O6TeW (Cmmm, orthorhombic), +1.6% biaxial strain parallel to (100)
functional: r2SCAN
longest O bond length in the first coordination shell: 1.931 Å
strain perpendicular to the (100) plane: -0.490 %

In3Ni4Ti (I4/mmm, tetragonal), same cell size and shape as TiRh4In3
functional: r2SCAN-L
density of states within about 0.2 eV of the Fermi energy: 0.591 states/eV per atom

Ir2Ta (Cmcm, orthorhombic)
functional: PET-OMat-S (machine-learned potential)
volume per atom: 15.6 Å^3/atom

BaGa4O8Pb (Pm, monoclinic)
functional: LDA
remark: doubtful: it includes the strain energy of another functional's geometry
heat of formation: -2.24 eV per atom

SeV (P63/mmc, hexagonal), uniaxial strain ∥ [1-100]: +2.4%
functional: r2SCAN
remark: not the ground state
volume per atom: 19.5 Å^3/atom
experimental value: unstrained SeV (P63/mmc): volume 16.59 Å³/atom (diffraction)

AlAuTi (P63/mmc, hexagonal)
functional: LDA+SOC
density of states within about 0.2 eV of the Fermi energy: 0.939 states/eV per atom

HfLa3N2 (I4/mmm, tetragonal)
functional: HSE06
calculated energy gap: 0.00 eV

InTlF6 (P-3)
functional: PET-MAD-S 1.6 (machine-learned potential)
remark: doubtful: it relaxed to a cell whose proportions differ from the given one's by over 8%
Voigt–Reuss–Hill shear modulus: 17.99 GPa
VRH-averaged elastic modulus E: 44.38 GPa
max. Γ phonon freq. (computed cell): 591.0 cm^-1
ΔE vs. R-3 order: -0.655 meV atom⁻¹
polycrystalline Poisson's ratio ν (Hill average): 0.233
polycrystalline longitudinal sound velocity: 2.934 km/s